Benchmark for alpha-Cd3As2 (I41/acd)

### Formation energy
| source | value | notes |
|---|---|---|
| PBEsol | -0.05 eV/atom | calculated |
| BEEF-vdW, with its ensemble's spread | -0.091 eV/atom | calculated |
| rVV10 | -0.064 eV/atom | calculated |
| BEEF-vdW | -0.091 eV/atom | calculated |
| r2SCAN+D3 | -0.159 eV/atom | calculated |
| PBE | -0.106 eV/atom | calculated |
| LDA | -0.031 eV/atom | calculated |
| vdW-DF2 | -0.089 eV/atom | calculated |
| PBE0 | -0.17 eV/atom | calculated |
| LAK | -0.23 eV/atom | calculated |
| optB86b-vdW | -0.053 eV/atom | calculated |
| vdW-DF3-opt2 | -0.055 eV/atom | calculated |
| revPBE+D3 | 0.024 eV/atom | calculated |
| r2SCAN | -0.186 eV/atom | calculated |
| lab | -10 kcal/mol, or -0.0867 eV/atom | formation enthalpy, 298 K |
| lab | -42 kJ/mol, or -0.08706 eV/atom | formation enthalpy, solution calorimetry in KBr-bromine |
| lab | -41.84 kJ/mol, or -0.08673 eV/atom | formation enthalpy, tetragonal, 298 K |
| lab | -41.84 kJ/mol, or -0.086729 eV/atom | formation enthalpy, 298.15 K |

### Volume
| source | value | notes |
|---|---|---|
| rVV10 | 27.29 Å³/atom | calculated |
| r2SCAN | 25.92 Å³/atom | calculated |
| revPBE+D3 | 24.94 Å³/atom | calculated |
| MS2 | 25.22 Å³/atom | calculated |
| PBE0 | 26.08 Å³/atom | calculated |
| PBEsol | 25.24 Å³/atom | calculated |
| LDA | 24.29 Å³/atom | calculated |
| AM05 | 25.42 Å³/atom | calculated |
| r2SCAN+rVV10 | 25.5 Å³/atom | calculated |
| PBE | 26.87 Å³/atom | calculated |
| r2SCAN0 | 25.66 Å³/atom | calculated |
| optB88-vdW | 26.56 Å³/atom | calculated |
| r2SCAN+D4 | 25.6 Å³/atom | calculated |
| vdW-DF2 | 30.25 Å³/atom | calculated |
| lab | 25.36 Å³/atom | 100 K, diffraction |

### Lattice constant a
| source | value | notes |
|---|---|---|
| optB86b-vdW | 12.71 Å | calculated |
| r2SCAN | 12.72 Å | calculated |
| BLYP | 13.26 Å | calculated |
| vdW-DF2 | 13.42 Å | calculated |
| PBEsol | 12.6 Å | calculated |
| LDA | 12.43 Å | calculated |
| optB88-vdW | 12.82 Å | calculated |
| r2SCANh | 12.79 Å | calculated |
| PBE0 | 12.82 Å | calculated |
| revPBE | 13.01 Å | calculated |
| B3LYP | 13.15 Å | calculated |
| rev-vdW-DF2 | 12.74 Å | calculated |
| PBE | 12.87 Å | calculated |
| PBE+D3 | 12.66 Å | calculated |
| lab | 12.67 Å | α, body-centered tetragonal, single crystal, X-ray Weissenberg photographs |
| lab | 12.653 Å | centered tetragonal, single crystal, X-ray diffraction |
| lab | 12.633 Å | 100 K, diffraction |
| lab | 12.665 Å | body-centred tetragonal I41/acd, single crystal, X-ray diffraction |